Computed values

Within PBEsol, rocksalt-structured Al0.75Sc0.25N with 2.08% of its cation sites taken by Zn and 2.08% by Si (stress-free, Al34Sc12SiZnN48 SQS supercell, one configuration) (remark: the same calculation in HSE06 missed its lab check) is found to have a calculated energy gap (counting any defect levels) of 1.59 eV. Within LDA, polar orthorhombic ZrO2 (space group Pca2₁) ((011) film, biaxial in-plane strain of +3%) (remark: not checked against measurements) is found to have a calculated energy gap of 3.80 eV. In-substituted polar orthorhombic HfO2 with In on 18.8% of cation sites and 4.69% of the O sites vacant to compensate it (stress-free, Hf26In6O61 SQS supercell, one configuration) was studied in r2SCAN+rVV10 (remark: not checked against measurements), where its calculated energy gap (counting any defect levels) equals 3.41 eV. an anatase cell of 16 TiO2 units in which gadolinium replaces 2 of the titanium atoms and 1 oxygen atom is missing (minimum-energy configuration among those examined, symmetry P1, at zero applied stress) was studied in HSE06 on r2SCAN+rVV10 geometries (remark: not checked against measurements; the anatase cell is probably only metastable; 4f levels left out), where its calculated energy gap equals 3.72 eV. tetragonal (P42/nmc) ZrO2 with Gd on 6.25% of the cation sites and compensating vacancies on 1.56% of the O sites (clamped to the polar phase's (111) plane at -2% biaxial strain, in its own lowest orientation, one quasi-random Zr30Gd2O63 cell) was studied in PBEsol (remark: not checked against measurements; 4f levels left out), where its calculated energy gap (counting any defect levels) equals 4.01 eV. the perovskite phase of SrTiO3 ((111) thin film, 0% in-plane biaxial strain, Cc symmetry) was studied in PBEsol (remark: not checked against measurements; its symmetry isn't settled), where its calculated energy gap equals 2.11 eV. wurtzite AlN with Sc on 8.33% of the cation sites ((0001) film at -3% biaxial strain, one quasi-random Al44Sc4N48 cell, lowest unconstrained path found for polarization reversal in 48 formula units) was studied in HSE06 on r2SCAN+rVV10 geometries, where its calculated energy gap (at the transition state) equals 5.08 eV. CdSnO3 (Pnma) was studied in r2SCAN+rVV10 (remark: this method missed its lab check), where its calculated energy gap equals 1.62 eV. Experiment gives CdSnO3 (Pnma) a band gap of 3.0 eV (powder). Within PBEsol, Ga-doped rutile TiO2 with 2 Ga replacing Ti and 1 O vacancy per 8 formula units (most energetically favorable configuration examined, (110) film with +2% biaxial misfit strain, symmetry P1) (remark: not checked against measurements; for one orientation of the dopants) is found to have a calculated energy gap of 2.12 eV. Within HSE06, wurtzite-type GaN containing Hf at 6.25% of cation sites and charge-balancing cation vacancies at 2.08% of cation sites (stress-free, Ga44Hf3N48 SQS supercell, one configuration) (remark: this method missed its lab check) is found to have a calculated energy gap (counting any defect levels) of 2.20 eV. Within HSE06 on r2SCAN+rVV10 geometries, Hf0.5Zr0.5O2 (Pbcn, SG 60) with titanium at 18.8% of cation sites (stress-free, Hf13Zr13Ti6O64 SQS supercell, one configuration) (remark: not checked against measurements) is found to have a calculated energy gap (counting any defect levels) of 4.99 eV. polar orthorhombic HfO2 (space group Pca2₁) ((101) film, 0% biaxial strain, homogeneous switching via Pbcm with O crossing the cation planes) was studied in HSE06 on r2SCAN+rVV10 geometries, where its calculated energy gap (at the transition state) equals 5.88 eV. Within HSE06 on r2SCAN+rVV10 geometries, wurtzite-type Ga0.75Sc0.25N with indium substituted on 8.33% of the cation sites (fully relaxed, one Ga32Sc12In4N48 SQS, uniform switching through the layered hexagonal (P6_3/mmc) structure) is found to have a calculated energy gap (at the transition state) of 2.61 eV. Within r2SCAN+rVV10, the 180° wall between polar domains on the (10-10) plane of wurtzite ZnSe (IDB* zigzag inversion domain boundary, -3% biaxial strain perpendicular to the c axis) (remark: not checked against measurements; small changes of the gap are unreliable) is found to have a calculated energy gap (of a single domain, on the supercell's k-mesh) of 1.89 eV, a calculated energy gap (with the walls, on the supercell's k-mesh) of 1.96 eV, a valence band edge relative to the single-domain value of -0.01 eV and a conduction band edge energy referenced to the single-domain conduction band edge of 0.05 eV. wurtzite GaN with 6.25% Be on the cation sublattice compensated by V_N on 2.08% of N sites (stress-free, Ga45Be3N47 SQS supercell, one configuration) was studied in HSE06 on r2SCAN+rVV10 geometries (remark: this method missed its lab check), where its calculated energy gap (counting any defect levels) equals 2.11 eV. rocksalt-structured GaN with 8.33% of its cation sites taken by Zn and 8.33% by Zr (stress-free, Ga40Zn4Zr4N48 SQS supercell, one configuration) was studied in r2SCAN+rVV10 (remark: the same calculation in HSE06 missed its lab check), where its calculated energy gap (counting any defect levels) equals 1.31 eV.